PBEsol predicts that the Zr-Cu-Sn compound Zr5CuSn3 (space group P6_3/mcm) (uniaxial strain ∥ [11-20]: -2%) has a cell length c of 5.827 Å, a theoretical density of 7.981 g/cc, an average nearest-neighbor distance of 2.792 Å, a shortest bond length from Sn to its first coordination sphere of 2.874 Å, a longest Sn–X distance (X = first-shell neighbor) of 3.094 Å and a strain averaged over the two transverse directions of 0.521 %. As measured, unstrained Zr5CuSn3 (P63/mcm) has a = 8.6, c = 5.868 Å (X-ray diffraction).

PBEsol gives ordered Mg0.5Zn0.5Te (space group R3m) (uniaxial strain ∥ [11-20]: -1%) a cell length c of 21.89 Å, a theoretical density of 4.697 g/cc, an average nearest-neighbor distance of 2.667 Å, a shortest bond length from Zn to its first coordination sphere of 2.631 Å, a longest Zn–X distance (X = first-shell neighbor) of 2.675 Å and a strain averaged over the two transverse directions of 0.304 %.

PBEsol gives tetragonal BaO2 (space group I4/mmm) (remark: doubtful) a cell length c of 6.802 Å and a minimum distance from Ba to any other atom of 2.661 Å. Experimentally, BaO2 (I4/mmm) has c = 6.841 Å (CaC2 type).

PBEsol gives ordered Hf0.8Zr0.2N (space group R-3m) (uniaxial strain ∥ [11-20]: -0.5%) a cell length c of 39.19 Å, a theoretical density of 12.75 g/cc, an average nearest-neighbor distance of 2.239 Å, a shortest bond length from Hf to its first coordination sphere of 2.218 Å, a longest Hf–X distance (X = first-shell neighbor) of 2.254 Å and a strain averaged over the two transverse directions of 0.154 %.

PBE predicts that the hafnium nitride Hf3N2 (space group R3m) (+1.6% biaxial strain parallel to (10-10)) has a cell length c of 24.20 Å, a theoretical density of 13.11 g/cc, an average nearest-neighbor distance of 2.238 Å, a shortest bond length from N to its first coordination sphere of 2.224 Å, a longest N–X distance (X = first-shell neighbor) of 2.341 Å and an εzz (z normal to the (10-10) plane) of -1.132 %.

LDA gives the Co-Al-Pb compound Co2AlPb2 (space group P-3m1) (+1% biaxial strain parallel to (0001)) (remark: doubtful) a cell length c of 6.465 Å.

PBE+D3(BJ) predicts that trigonal Se (space group P3_221) (-2.4% biaxial strain parallel to (10-10)) has a cell length c of 5.008 Å, a theoretical density of 5.450 g/cc, an average nearest-neighbor distance of 2.431 Å, a shortest bond length from Se to its first coordination sphere of 2.427 Å, a longest Se–X distance (X = first-shell neighbor) of 2.439 Å and an εzz (z normal to the (10-10) plane) of 3.613 %. In experiments on unstrained Se (hexagonal (metallic), P3121), the density is 4.79 g/cm³. In experiments on unstrained Se (γ, A8, P3121), a = 4.366, c = 4.954 Å (298 K).

PBEsol predicts that the hafnium niobium nitride HfNbN2 (space group P4/mmm) (uniaxial strain ∥ [100]: +2%) has a cell length c of 4.433 Å, a theoretical density of 11.32 g/cc, an average nearest-neighbor distance of 2.217 Å, a shortest bond length from Hf to its first coordination sphere of 2.217 Å, a longest Hf–X distance (X = first-shell neighbor) of 2.226 Å and a strain averaged over the two transverse directions of -0.672 %.

PBEsol predicts that the indium zinc aluminum oxide InZnAlO4 (space group R3m) (remark: doubtful) has a cell length c of 26.62 Å.

PBE gives Li2ZnOSe (space group P4/mmm) (uniaxial strain ∥ [100]: -1.2%) a cell length c of 4.096 Å, a theoretical density of 4.515 g/cc, an average nearest-neighbor distance of 2.153 Å, a shortest bond length from Li to its first coordination sphere of 1.964 Å, a longest Li–X distance (X = first-shell neighbor) of 1.992 Å and a strain averaged over the two transverse directions of 0.285 %.

r²SCAN predicts that the cobalt platinum silicide Co3Pt2Si10 (space group I4/mmm) (-0.5% biaxial strain parallel to (100)) has a cell length c of 28.55 Å, a theoretical density of 6.875 g/cc, an average nearest-neighbor distance of 2.318 Å, a shortest bond length from Co to its first coordination sphere of 2.279 Å, a longest Co–X distance (X = first-shell neighbor) of 2.324 Å and an εzz (z normal to the (100) plane) of 0.443 %.

PBEsol predicts that ScHfCu2 (space group P4/mmm) (+1% uniaxial strain along [100]) has a cell length c of 6.448 Å, a theoretical density of 8.816 g/cc, an average nearest-neighbor distance of 2.761 Å, a shortest bond length from Cu to its first coordination sphere of 2.743 Å, a longest Cu–X distance (X = first-shell neighbor) of 3.348 Å and a strain averaged over the two transverse directions of -0.436 %.

PBE predicts that the manganese iron silicide MnFe2Si (space group R-3m) (-0.75% biaxial strain parallel to (11-20)) (remark: doubtful) has a cell length c of 9.624 Å, a theoretical density of 7.480 g/cc, an average nearest-neighbor distance of 2.385 Å, a shortest bond length from Mn to its first coordination sphere of 2.383 Å, a longest Mn–X distance (X = first-shell neighbor) of 2.428 Å and an εzz (z normal to the (11-20) plane) of 0.488 %.

r²SCAN gives the strontium tin ruthenium oxide Sr2SnRuO6 (space group I4/m) (remark: doubtful) a cell length c of 8.067 Å and a mean bond length between the Sn site and its 6 nearest neighbours of 2.057 Å.

PBEsol predicts that tetragonal PbTiO3 (space group P4mm) (remark: doubtful) has a cell length c of 4.189 Å. As measured, it has a = 3.895, c = 4.146 Å (tetragonal perovskite, 298 K).

r²SCAN predicts that the lead hafnium titanium oxide Pb2HfTiO6 (space group P4mm) (remark: doubtful) has a cell length c of 4.210 Å and a minimum distance from Pb to any other atom of 2.543 Å.

PBEsol predicts that the molybdenum thallium telluride Mo3TlTe3 (space group P6_3/m) (uniaxial strain ∥ [11-20]: -1.5%) has a cell length c of 4.566 Å, a theoretical density of 8.407 g/cc, an average nearest-neighbor distance of 2.822 Å, a shortest bond length from Mo to its first coordination sphere of 2.638 Å, a longest Mo–X distance (X = first-shell neighbor) of 2.847 Å and a strain averaged over the two transverse directions of 0.372 %. Experimentally, unstrained Mo3TlTe3 (P63/m) has c = 4.591 Å.

PBEsol gives the molybdenum nitride MoN (space group P6_3/mmc) (uniaxial strain ∥ [11-20]: +0.8%) a cell length c of 11.29 Å, a theoretical density of 9.251 g/cc, an average nearest-neighbor distance of 2.146 Å, a shortest bond length from Mo to its first coordination sphere of 2.130 Å, a longest Mo–X distance (X = first-shell neighbor) of 2.194 Å and a strain averaged over the two transverse directions of -0.184 %. In the lab, unstrained MoN (hexagonal) shows a density of 9.18 g/cm³ (theoretical (full) density).

PBE predicts that ordered ZnSe0.5Te0.5 (space group P3m1) (-1% biaxial strain parallel to (10-10)) has a cell length c of 6.846 Å, a theoretical density of 5.339 g/cc, an average nearest-neighbor distance of 2.523 Å, a shortest bond length from Te to its first coordination sphere of 2.616 Å, a longest Te–X distance (X = first-shell neighbor) of 2.660 Å and an εzz (z normal to the (10-10) plane) of 0.772 %.

PBE predicts that Ca2SeTe (space group R-3m) (-3% biaxial strain in the (10-10) plane) has a cell length c of 20.84 Å, a theoretical density of 4.194 g/cc, an average nearest-neighbor distance of 2.999 Å, a shortest bond length from Ca to its first coordination sphere of 2.963 Å, a longest Ca–X distance (X = first-shell neighbor) of 3.142 Å and an εzz (z normal to the (10-10) plane) of 2.131 %.

PBE predicts that the silver cerium arsenide Ag2CeAs2 (space group P-3m1) (-1% biaxial strain parallel to (10-10)) has a cell length c of 6.762 Å, a theoretical density of 7.593 g/cc, an average nearest-neighbor distance of 2.733 Å, a shortest bond length from As to its first coordination sphere of 2.683 Å, a longest As–X distance (X = first-shell neighbor) of 2.951 Å and an εzz (z normal to the (10-10) plane) of 0.816 %.

rVV10 gives AlBAs2 (space group P-6m2) (remark: doubtful) a cell length c of 7.689 Å.

r²SCAN predicts that Cu3Sn (space group P63/mmc) (remark: doubtful: the k-mesh, or the interpolation on it, may be too coarse) has a cell length c of 4.238 Å.

PBE gives the titanium oxide TiO2 (space group P6_222) (-2% biaxial strain parallel to (10-10)) a cell length c of 6.198 Å, a theoretical density of 2.226 g/cc, an average nearest-neighbor distance of 1.814 Å, a shortest bond length from O to its first coordination sphere of 1.810 Å, a longest O–X distance (X = first-shell neighbor) of 1.820 Å and an εzz (z normal to the (10-10) plane) of 2.549 %. When unstrained TiO2 (tetragonal) is measured, the density is 4.23 g/cm³ (298 K).